Computed values

Calculations on Ba1 Hg1 O2 (R-3m) with PBEsol yield a modulus of rigidity (Hill average) of 11.85 GPa, an isotropic Young's modulus in the Voigt–Reuss–Hill (VRH) scheme of 33.06 GPa, an elastic stiffness constant C11 of 64.08 GPa, an elastic stiffness constant C12 of 31.73 GPa and an elastic stiffness constant C13 of 45.55 GPa.
With PBEsol, we obtain for BeSO4 (I-4) (-1.2% biaxial strain in the (001) plane) a modulus of rigidity (Hill average) of 34.04 GPa, an isotropic Young's modulus in the Voigt–Reuss–Hill (VRH) scheme of 76.57 GPa, an elastic stiffness constant C11 of 81.99 GPa, an elastic stiffness constant C12 of -20.00 GPa and an elastic stiffness constant C13 of 27.77 GPa.
With PBEsol, we obtain for Cd1 Pb1 Se2 (R-3m) a modulus of rigidity (Hill average) of 24.70 GPa, an isotropic Young's modulus in the Voigt–Reuss–Hill (VRH) scheme of 65.46 GPa, an elastic stiffness constant C11 of 93.92 GPa, an elastic stiffness constant C12 of 45.82 GPa and an elastic stiffness constant C13 of 49.04 GPa.
Calculations on α-Mg3Sb2 (at 3 GPa) with PBEsol yield a modulus of rigidity (Hill average) of 22.37 GPa, an isotropic Young's modulus in the Voigt–Reuss–Hill (VRH) scheme of 59.41 GPa, an elastic stiffness constant C11 of 88.29 GPa, an elastic stiffness constant C12 of 51.94 GPa, an elastic stiffness constant C13 of 35.39 GPa and an elastic stiffness constant C33 of 95.62 GPa. In the lab, Mg3Sb2 (P-3m1) at ambient pressure shows a shear modulus of 15.7 GPa (resonant ultrasound spectroscopy) and a Young's modulus of 41 GPa (approximate value).
Calculations on Ca1 Ge1 N2 (R-3m) with BLYP (remark: doubtful: the cell is unstable against strain in DFT) yield a modulus of rigidity (Hill average) of 18.18 GPa, an isotropic Young's modulus in the Voigt–Reuss–Hill (VRH) scheme of 49.34 GPa, an elastic stiffness constant C11 of 80.40 GPa, an elastic stiffness constant C12 of 27.14 GPa, an elastic stiffness constant C13 of 38.18 GPa and an elastic stiffness constant C33 of 194.8 GPa.
With PET-OMAD-S (machine-learned potential), we obtain for chalcopyrite AgGaSe2 (I-42d) a modulus of rigidity (Hill average) of 15.11 GPa, an isotropic Young's modulus in the Voigt–Reuss–Hill (VRH) scheme of 41.64 GPa, an elastic stiffness constant C11 of 73.34 GPa, an elastic stiffness constant C12 of 52.81 GPa, an elastic stiffness constant C13 of 48.84 GPa and an elastic stiffness constant C33 of 65.51 GPa. Experimentally, it has a C11 of 80.1 GPa (inelastic neutron scattering), a C12 of 51.6 GPa (inelastic neutron scattering), a C13 of 52.6 GPa (inelastic neutron scattering) and a C33 of 70.7 GPa (inelastic neutron scattering).
Calculations on TiCuAl (I4mm) with EAM (force field) (remark: doubtful: it relaxed to a cell whose proportions differ from the given one's by over 8%) yield a modulus of rigidity (Hill average) of 33.59 GPa, an isotropic Young's modulus in the Voigt–Reuss–Hill (VRH) scheme of 88.33 GPa, an elastic stiffness constant C11 of 141.2 GPa, an elastic stiffness constant C12 of 43.62 GPa, an elastic stiffness constant C13 of 69.10 GPa and an elastic stiffness constant C33 of 83.67 GPa.
Calculations on Pb1 Sc3 Se4 (Pm-3m) with PET-OMAD-S (machine-learned potential) yield a modulus of rigidity (Hill average) of 30.54 GPa, an isotropic Young's modulus in the Voigt–Reuss–Hill (VRH) scheme of 80.72 GPa, a highest phonon frequency at q = 0 for the cell used in the calculation of 192.3 cm-1, an energy of mixing ΔE_mix (reference states: ScSe and PbSe, both in space group Fm-3m) of 171.1 meV per atom, a Poisson's ratio from the Hill-averaged bulk and shear moduli of 0.321 and a v_L (polycrystal) of 4.326 km s⁻¹.
Calculations on AlBAs2 (R3m) with PBEsol yield a modulus of rigidity (Hill average) of 59.86 GPa, an isotropic Young's modulus in the Voigt–Reuss–Hill (VRH) scheme of 147.2 GPa, an elastic stiffness constant C11 of 166.6 GPa, an elastic stiffness constant C12 of 42.69 GPa and an elastic stiffness constant C13 of 44.16 GPa.
Calculations on beta-LuBO3 with PET-OMat-S (machine-learned potential) yield a modulus of rigidity (Hill average) of 67.84 GPa, an isotropic Young's modulus in the Voigt–Reuss–Hill (VRH) scheme of 176.8 GPa, an elastic stiffness constant C11 of 287.8 GPa, an elastic stiffness constant C12 of 116.2 GPa, an elastic stiffness constant C13 of 102.3 GPa and an elastic stiffness constant C33 of 174.5 GPa.
Calculations on NaCl-type RbH with LDA yield a modulus of rigidity (Hill average) of 9.03 GPa, an isotropic Young's modulus in the Voigt–Reuss–Hill (VRH) scheme of 23.28 GPa, an elastic stiffness constant C11 of 34.72 GPa, an elastic stiffness constant C12 of 10.30 GPa and an elastic stiffness constant C44 of 7.36 GPa.
Calculations on wolframite-type ScTaO4 (P2/c) with PBEsol yield a modulus of rigidity (Hill average) of 74.42 GPa, an isotropic Young's modulus in the Voigt–Reuss–Hill (VRH) scheme of 196.7 GPa, a highest phonon frequency at q = 0 for the cell used in the calculation of 818.3 cm-1, a Poisson's ratio from the Hill-averaged bulk and shear moduli of 0.322, a v_L (polycrystal) of 6.396 km s⁻¹ and a v_t (polycrystal) of 3.280 km s⁻¹.